## OH* → H* + O* on Mo(111)
harmonic transition-state theory on RPBE//rev-vdW-DF2 results
log10 of the forward rate constant in s⁻¹ (200 °C): 4.2
log10 of the forward rate constant in s⁻¹ (300 °C): 5.7
log10 of the forward rate constant in s⁻¹ (400 °C): 6.8
log10 of the backward rate constant in s⁻¹ (300 °C, per site at unit coverages): 1.5

## the reaction PH3* → PH2* + H* on Ru(0001)
harmonic transition-state theory on optB88-vdW//rev-vdW-DF2 results
remark: the same calculation in rev-vdW-DF2 missed its lab check on barriers; the saddle is mainly another motion than the bond's breaking
log10 of the forward rate constant in s⁻¹ (200 °C): 11.1
log10 of the forward rate constant in s⁻¹ (300 °C): 11.2
log10 of the forward rate constant in s⁻¹ (400 °C): 11.3
log10 of the backward rate constant in s⁻¹ (300 °C, per site at unit coverages): 2.2
log10 of the reaction probability per collision from the gas (300 °C): 0.0

## isolated neutral Ba–Pb diatomic system, state: lowest found, energy reference: free atoms
scalar-relativistic MP2 results
remark: not checked against measurements; less sure, as one determinant describes the pair poorly
interaction energy (0.7 Å apart): 1586.8 eV

## bare RuAl(110), surface Ru atom (bonded to 6 Al and 4 Ru, and to O and Si of the adsorbate; 0.2 Å above the adsorbate-free surface's top heavy atom) beside reacted Si(OEt)4 (split into C6H15O3Si (on Al and Ru) and C2H5O (on Al and Ru)), coverage 1.00 per nm²
r2SCAN ΔSCF on r2SCAN+rVV10 geometries results
remark: its lab check passed, but had no case like this; its calibration, in a metal, may not carry over; other products may be lower
core-level Ru 3d5/2 binding energy (from the Fermi level, calibrated to one measured line): 279.01 eV

## wurtzite GaN containing 8.33 at.% scandium relative to total cations, (0001) growth plane, 0% biaxial strain, disorder represented by a single quasi-random Ga44Sc4N48 supercell
r2SCAN+rVV10 results
density: 5.875 g/cm³
effective polar phonon frequency (perpendicular to c): 552 cm-1
effective polar phonon frequency (along c): 519 cm-1

## clean alpha-Al2O3 (0001), band of the symmetric N-C stretch of CH3 bonded to N (mixed with the rock of CH3 bonded to N; one mode per cell) at the reacting site after the step SiMe3(NMe2) → SiMe3* + NMe2*, lateral cell size 1.4 nm²
DFT-PBEsol results
remark: the product may have lower forms
mean length of the stretching bonds: 1.441 Å

## silicon (100) surface, 2×1 dimer reconstruction, with one chlorine atom on each dimer atom, B2H6 adsorbed, lateral cell area: 1.18 nm²
r2SCAN+rVV10 results
change in the cell's dipole moment on adsorption (positive if its positive end points outward): 0.01 e Å
zero-point correction to the adsorption energy: 0.02 eV
harmonic entropy of adsorption (250 °C, 1 bar): -110 J/(mol K)

## the (30-34) twin boundary in WC-type WC
DFT-r2SCAN results
remark: a lower structure may exist
radius of the largest interstitial hole, to the nearest nucleus: 2.01 Å

## In-Ga-Zn oxide (amorphous, 1:1:2 metal atomic ratio), O atom (neighbours Zn at 1.87 Å (which has 3 O), Zn at 1.97 Å (4 O), In at 2.05 Å (6 O); 4.19 Å from the defect) at an O vacancy holding one H (charge 0; as H on metal; the missing O was bonded to 1 Ga and 2 Zn; nearest metals Ga at 1.8 Å, Zn at 2.1 Å, Zn at 2.7 Å, Zn at 2.8 Å and Zn at 3.7 Å)
HSE06 on r2SCAN geometries results
remark: a learned potential made the glass; it may ionize in a larger cell; this form is never the stable one in HSE06
net s spin on the atom (in its PAW sphere): 0.007 electrons
net p spin on the atom (in its PAW sphere): 0.054 electrons

## bixbyite indium oxide, Li substituting for In, charge -1, spin 1/2, on the In site with 6 O at a mean 2.19 Å, about C1 symmetry, nucleus: In with 6 O at 2.13 to 2.28 Å, 4.77 Å from the atom with the most spin
PBEsol on HSE06 geometries results
remark: this charge is never the stable one; the isotropic part lacks core polarization
isotropic ¹¹⁵In hyperfine coupling a: -54.9 MHz
axial ¹¹⁵In hyperfine coupling b (A∥ = a + 2b): 2.76 MHz

## Sc-doped anatase TiO2 with 2 Sc substituting for Ti and 1 oxygen vacancy per 12 formula units, minimum-energy configuration among those examined, symmetry P1, at zero applied stress, ideal anatase axes ordered a ≤ b
PBEsol on r2SCAN+rVV10 geometries results
remark: not checked against measurements
mean Born effective charge of O along a: -3.06 e
mean Born effective charge of O along b: -2.71 e
mean Born effective charge of O along c: -2.70 e

## dissociation of TiCl2(NH2)2⁻ into TiCl(NH2)2 and Cl⁻ in the gas phase
ωB97M-V//ωB97X-D3(BJ) results
remark: not checked against measurements; unsure, as CCSD(T) disagrees
dissociation energy at 0 K: 2.24 eV

## L12 Al3Sc Σ5 (210)[001] symmetric tilt boundary with Mn replacing Sc, solute coverage of 0.89 nm⁻²
LDA + Landauer transport results
remark: the same calculation in r2SCAN missed its lab check on pure metals' clean boundaries; what a magnetic solute adds depends strongly on the functional; may not be converged
specific resistance added to the clean boundary's: 0.18 fΩ m²
specific resistance: 1.66 fΩ m²
mean electron reflection probability: 49.0 %
Landauer conductance per area: 0.2944 ×10¹⁵ S/m²

## (32-51) twin interface in WC-type TaN
PBEsol + Landauer transport results
remark: the same calculation in r2SCAN missed its lab check on pure metals' clean boundaries; sensitive to the cell, as the crystal has few channels
specific resistance: 94.3 fΩ m²
mean electron reflection probability: 80.9 %
Landauer conductance per area: 0.008585 ×10¹⁵ S/m²

## H-transfer step from adsorbed CH2CHCH2 to the Co(0001) surface, CH2CHCH2* → CH2CHCH* + H*
optB88-vdW//rev-vdW-DF2 results
remark: the same calculation in rev-vdW-DF2 missed its lab check
activation barrier from the adsorbed reactant: 0.55 eV

## magnesium oxide, Au substituting for Mg, defect charge +1, spin moment 2 μ_B, concentration 1·10²⁰ cm⁻³, neglecting scattering by free electrons and holes
r2SCAN + T-matrix and Boltzmann transport results
remark: this method missed its lab check on dopants that give free carriers; leaves out scattering by the defect's spin or reorientation
mean phonon-defect scattering rate from the mass change alone (2 THz): 12 ns⁻¹
mean phonon-defect scattering rate from the mass change alone (3 THz): 560 ns⁻¹
mean phonon-defect scattering rate from the mass change alone (4 THz): 170 ns⁻¹
mean phonon-defect scattering rate from the mass change alone (6 THz): 46 ns⁻¹
mean phonon-defect scattering rate from the mass change alone (8 THz): 27 ns⁻¹
mean phonon-defect scattering rate from the mass change alone (12 THz): 22 ns⁻¹

## ThCr2Si2-type BaRu2As2 (space group I4/mmm)
DFT-r2SCAN results
lattice constant a: 4.162 Å
lattice constant c: 12.409 Å
lab value: a = 4.152, c = 12.25 Å (ThCr2Si2-type tetragonal, 300 K, powder XRD)

## free-standing (111) slab of cubic (Fm-3m) HfO2 with 4 cation layers, pristine surface, fixed symmetry
r2SCAN+rVV10 results
remark: not checked against measurements; keeps its phase only while its symmetry is held; the k-mesh can miss a band edge
ionisation energy (mean of both faces): 7.24 eV
electron affinity (mean of both faces): 2.66 eV
calculated band gap (counting any surface states): 4.57 eV

## 4-layer MoS2 with AbA BcB AbA BcB stacking, registry given bottom first, anions in caps
r2SCAN+rVV10 results
lattice constant (fixed at the lone layer's): 3.171 Å
electrostatic potential step (vacuum above minus below): -54.4 mV
out-of-plane 2D polarization (positive upward): -0.482 pC/m

## low-density a-InGaZnO4 (ρ = 5.53 g/cm³), In atom (bonded to 5 O; 3.04 Å from the defect) at an O vacancy (charge 0; the missing O was bonded to 3 In and 1 Ga; nearest metals In at 2.2 Å, Ga at 2.2 Å, In at 2.4 Å, In at 2.8 Å and In at 3.0 Å)
DFT-r2SCAN results
remark: such values missed their lab check, which had only other elements; a learned potential made the glass; the sign means little, as η is near 1
quadrupole coupling C_Q of ¹¹⁵In: 74 MHz
field-gradient asymmetry η: 0.96

## ferroelectric Pca2_1 HfO2(001) film sandwiched between Ta-terminated TaN(111) electrodes under short-circuit conditions, 8-cation-layer film, NaCl-type TaN coherently strained to it, single domain, atomically abrupt interfaces, cubic fluorite as the polarization reference
r2SCAN+rVV10 results
remark: not checked against measurements; an electrode reconstructed
out-of-plane polarization in the film's middle as a share of the bulk's: 111 %

## tetragonal (P42/nmc) ZrO2 with Pb on 3.12% of the cation sites and compensating vacancies on 1.56% of the O sites, stress-free, one quasi-random Zr31PbO63 cell
r2SCAN+rVV10 results
remark: not checked against measurements
mean optical permittivity: 5.16

## ordered Sc0.125Al0.875N (space group Cm, monoclinic), Cr substituting for Sc, chemically ordered alloy
DD-RSH-CAM results
remark: a charge may not be stable; this method missed its lab check
highest stable charge: 2 e

## GaAs (F-43m) with Si on 1.56% of the As sites (3.4×10²⁰ cm⁻³), periodic array of neutral dopants, at the undoped r2SCAN lattice, no spin-orbit coupling
DFT-r2SCAN results
remark: not checked against measurements
Fermi level below the valence band edge: 0.140 eV
Fermi level below the conduction band edge: 1.047 eV